Simulation summary

We ran r²SCAN on Ni₂HfS₄ in I4₁/a, no. 88 and found that its magnetic moment is 0.00 Bohr magnetons per atom.

When CaMg₂N₂ in P3̄m1, no. 164 is calculated with r²SCAN, the D_calc is 2.96 g/cm^3, the energy above the convex hull of competing phases is -48 meV/atom and the cohesive energy is 4.00 eV atom⁻¹.

When In₂SnTe₃ in P3m1, no. 156 is calculated with r2SCAN+rVV10, the formation enthalpy is -0.36 eV atom⁻¹.

We ran r2SCAN+rVV10 on In₂SnTa₂O₆ in C2/m, no. 12 and found that its polarization contrast in reflectance at 633 nm is 66 points.

We ran r²SCAN on the (112̄1) face of Cu₁₅Zn₈GeS₂₄ in P3m1, no. 156 and found that its γ_surf is 0.60 J/m2.

When the (331) surface of CuBe2 in Fd-3m is calculated with r²SCAN, the E_vac − EF is 4.44 eV.

When Sc4As3Te in Cmmm is calculated with r²SCAN, the shear modulus μ is 58 GPa and the modulus of elasticity in tension is 142 GPa.

When BiInSi₂Te₆ in P312, no. 149 (carriers: electrons, per-atom: 0.05) is calculated with r²SCAN, the r2SCAN superconducting Tc for n-type doping of 0.05 electrons/atom is 0.2 K, the superconducting critical temperature Tc at an electron doping of 0.05 per atom (anisotropic theory, r2SCAN) is 0.2 K, the r2SCAN λep at 0.05 e⁻/atom doping is 0.35 and the Allen-Dynes logarithmic average frequency ωln for n-type doping of 0.05 carriers per atom, calculated with r2SCAN is 8.3 meV.

When KLiBa₂Ag₂Po₃Te₃ in Pmmn, no. 59 (spin-unpolarized) is calculated with r2SCAN+rVV10, the calculated band-gap energy is 0.00 eV.

When CuGaSeS in I212121 is calculated with r²SCAN, the BTE-calculated LTC along the a axis at 300 K using r2SCAN is 6.92 W/m-K, the κ_lat,b (300 K, BTE, r2SCAN) is 7.27 W/m-K, the lattice contribution to the c-axis thermal conductivity at 300 K from Boltzmann transport theory at the r2SCAN level is 7.16 W/m-K, the MFP below which phonons contribute 50% of κ_lat at 300 K (r²SCAN, BTE) is 175.0 nm, the average lattice thermal conductivity κL at 300 K without isotope scattering (Boltzmann transport equation, r2SCAN) is 7.17 W/m-K and the τ_4ph⁻¹/τ_tot⁻¹ for heat-carrying modes (r2SCAN-BTE, T = 300 K) is 12.7 %.

We ran r²SCAN on B20 CoSi and found that its daylight transmittance at a film thickness of 10 nm is 28 %, its plasmonic FOM (−Re ε/Im ε) at 633 nm is 0.00, its power reflection coefficient at 633 nm is 42 %, its polarization contrast in reflectance at 633 nm is 0 points, its average interband ε2 from 800 to 2500 nm is 27.6 and its mean absorption cross section per unit volume of a small sphere in water at wavelengths from 700 to 1350 nm is 5.2 μm² per μm³.

We ran r²SCAN on BaPbTi₂O₆ in I4mm, no. 107 and found that its formation enthalpy is -2.98 eV atom⁻¹.

We ran isotropic Eliashberg theory in r2SCAN on Nb₄SnTe in P4mm, no. 99 and found that its Tc obtained from the isotropic Eliashberg equations with the r²SCAN functional is 4.1 K.

We ran r2SCAN, quasi-harmonic to first order on PKU-5 (Al4B6O15) and found that its r2SCAN-calculated average linear thermal expansivity at T = 300 K is 4.1 ppm/°C, its mean αL (r²SCAN, 300–1000 K) is 5.8 ppm/°C, its average Grüneisen parameter at 300 K (r2SCAN) is 0.54 and its (∂P/∂T)_V at 300 K (r2SCAN) is 1.23 MPa/K.

We ran HSE06 on YNb3O6 in P63/mcm and found that its calculated band-gap energy is 2.01 eV.

When the (011) surface of CsLaCuTe3 in Cmcm is calculated with r2SCAN+rVV10, the γ_surf is 0.36 J/m2.

We ran an independent-particle absorption spectrum (r2SCAN, shifted to G0W0's gap) on Mg6NbO8 in Cmme (gap: G0W0, wavelength: 589, thickness: 500) and found that its calculated absorption onset relative to the band gap is 1.85 eV, its n(589 nm) is 1.92 and its double refraction for 589 nm light is 0.335.

When Sr₂Ca₂Dy₂NiAl₂O₁₁ in C2/m, no. 12 is calculated with r²SCAN (remark: 4f levels left out), the calculated band-gap energy is 1.83 eV.

When Ca₂CoH₆ in Fm3̄m, no. 225 is calculated with r2SCAN, for the best-conducting or the mean polarisation (remark: above a zero of ε1 at 0.37 eV that is too damped to count), the lowest plasmon energy (best-conducting or mean polarization) is 1.50 eV.

We ran r2SCAN+rVV10 on the (102) face of NaGaSb₄ in Pnma, no. 62 (remark: may be polar) and found that its γ_surf is 0.59 J/m2.

Measurements on WSeS (P3m1) find an optical gap of 1.84 eV (film, 1 layer, photoluminescence band centre). When 2H-WSeS is calculated with HSE06, the calculated band-gap energy is 1.46 eV.

When the (011̄2) face of Ba₃La₄O₉ in R3, no. 146 is calculated with r²SCAN (remark: perhaps lowered by a distortion), the γ_surf is 0.72 J/m2.

When the (110) face of Y₂Au₆In in I4/mmm, no. 139 is calculated with r²SCAN, the γ_surf is 0.76 J/m2.

We ran Meep, on r2SCAN on La6Al16Sn16Sb21 in P-3m1 (gap: HSE06, wavelength: 365, period: 100, width: 30, height: 150) and found that its wire-grid polarizer extinction ratio at 365 nm is 54.1 dB and its wire-grid polarizer transmittance at 365 nm is 59 %.

We ran r²SCAN on the (001) face of Fe₂CoP₆ in P1̄, no. 2 (spin-unpolarized) and found that its E_vac − EF is 5.28 eV.

When Sc₃Hf₄N₈ in C2/m, no. 12 is calculated with r²SCAN, the shear modulus μ is 168 GPa and the modulus of elasticity in tension is 403 GPa.

When ordered Cd₀.₅Zn₀.₅Sb₀.₅As₀.₅ in P2₁2₁2₁, no. 19 (temperature: 600, bands: hse06, carriers: holes, doping: 19) is calculated with strained cells' levels (r2SCAN, without spin-orbit coupling), the hole deformation potential is 1.7 eV.

We ran HSE06 on K₃Ni₂SbO₆ in P6₃22, no. 182 and found that its HSE06 maximum zone-center phonon frequency without the non-analytical term correction is 625 1/cm.

When the (310) face of Te₂Se in C2, no. 5 is calculated with r²SCAN, the γ_surf is 0.12 J/m2.

When Y₂NiIr in Fm3̄m, no. 225 (spin-orbit: if heavy) is calculated with Ziman's formula (on r2SCAN's electron-phonon coupling, with PBEsol's spin-orbit correction), the temperature coefficient of the phonon-limited resistivity at 300 K (r2SCAN, with any spin-orbit correction) is 0.349 % per K.

When the (010) surface of Si10C9 in C222 is calculated with r²SCAN, the γ_surf is 2.23 J/m2.

When Y₄C₃ in I4̄3d, no. 220 (temperature: 600, bands: hse06, carriers: holes, doping: 19) is calculated with AMSET without the carriers' screening of phonons (r2SCAN's bands fitted to HSE06's, with spin-orbit coupling), the AMSET-calculated hole mobility μh at 600 K is 51 cm2/V·s, the second-best-axis μp at 600 K computed with AMSET is 51 cm2/V·s, the polar optical phonon (POP) fraction of intrinsic hole scattering at 600 K is 96 %, the polar optical phonon scattering rate of holes in the pure crystal at 600 K is 100.9 per ps, the AMSET carrier mobility at a p-type doping level of 10¹⁹ cm⁻³ and T = 600 K is 49 cm2/V·s and the AMSET-predicted p-type electrical conductivity at a carrier density of 10¹⁹ cm⁻³ and T = 600 K is 78 S/cm.